BaLa (P-3m1) by PET-OMat-S (machine-learned potential) -> volume per atom 48 Å3/atom
RbCdSbCl6 (P312) by r²SCAN+SOC -> volume per atom 33 Å3/atom
Cd2Ge (Fm-3m) by HISS -> volume per atom 23 Å3/atom
K6F4BrCl (C2/m) by r²SCAN+D3(BJ) -> volume per atom 24 Å3/atom
AsSeCl (P3m1), at p = 2 GPa by r²SCAN+D3(BJ) -> volume per atom 23 Å3/atom
MgHfO3 (C2/m) by r²SCAN+D3(BJ) -> volume per atom 12 Å3/atom
Ba3PtO4 (I4/mmm), -0.5% biaxial strain in the (001) plane by BEEF-vdW -> volume per atom 19 Å3/atom
In4GaSb5 (Imm2) by GGA-PBEsol -> volume per atom 33 Å3/atom
Ga2Al2BP5 (R3m) by r²SCAN -> volume per atom 19 Å3/atom
Ga2Te2BrI (Cm) by LDA -> volume per atom 32 Å3/atom
Sr2IrAuC (P4/mmm) by LDA -> volume per atom 21 Å3/atom
SnPbF2Br2 (Pm) by LDA -> volume per atom 24 Å3/atom
CrMo3Ru2 (R-3m), +2.4% biaxial strain in the (11-20) plane by vdW-DF2 -> volume per atom 16 Å3/atom
TaNb2W3 (P4/mmm) by LDA -> volume per atom 16 Å3/atom
Sr2ZnTe2F2 (P-4m2), under biaxial strain of +1.2% in the (100) plane by GGA-PBEsol -> volume per atom 24 Å3/atom
KCoO2 (P4/nmm), under biaxial strain of +2% in the (001) plane by GGA-PBEsol (remark: not the ground state) -> volume per atom 15 Å3/atom; vs observed: unstrained KCoO2 (P4/nmm): volume 14.36 Å³/atom (diffraction)
TiMnCoGe (F-43m) by WC -> volume per atom 12 Å3/atom
HfZrNbTe6 (P3m1) by BEEF-vdW -> volume per atom 31 Å3/atom
Mg2Ti4CN (P-3m1) by rev-vdW-DF2 -> volume per atom 15 Å3/atom
W2CuCS2 (P3m1) by TM -> volume per atom 14 Å3/atom
B2 CoFe (Pm-3m) by r²SCAN-L -> volume per atom 11 Å3/atom; vs observed: volume 11.66 Å³/atom (diffraction)
lanthanum tantalate (LaTaO4) (I41/amd) by PET-OMAD-S (machine-learned potential) -> volume per atom 17 Å3/atom; vs observed: LaTaO4 (Cmc21): volume 13.72 Å³/atom (diffraction)
Sr2MnO2Cl2 (I4/mmm) by HSE06 -> volume per atom 19 Å3/atom
RhCu2 (Immm) by r²SCAN -> volume per atom 12 Å3/atom
D022 WNi3, at p = 5 GPa by MACE-MPA-0 (machine-learned potential) -> volume per atom 12 Å3/atom
LaMn2Si2 (I4/mmm) by TM -> volume per atom 17 Å3/atom; vs observed: volume 17.96 Å³/atom (diffraction)
VMoNi10 (P-1) by HSE06 -> volume per atom 11 Å3/atom
RuNiCuGa (F-43m) by rVV10 -> volume per atom 13 Å3/atom
N2SeS2O2 (C2/c) by LDA -> volume per atom 16 Å3/atom
aluminum monotelluride (AlTe) (R-3m) by r²SCAN+D3(BJ) -> volume per atom 31 Å3/atom
Al5P2As2Bi (R3m), -1.5% biaxial strain in the (0001) plane by GFN1-xTB (tight binding) -> volume per atom 24 Å3/atom
SrScS2Cl (C2/m) by r²SCAN -> volume per atom 26 Å3/atom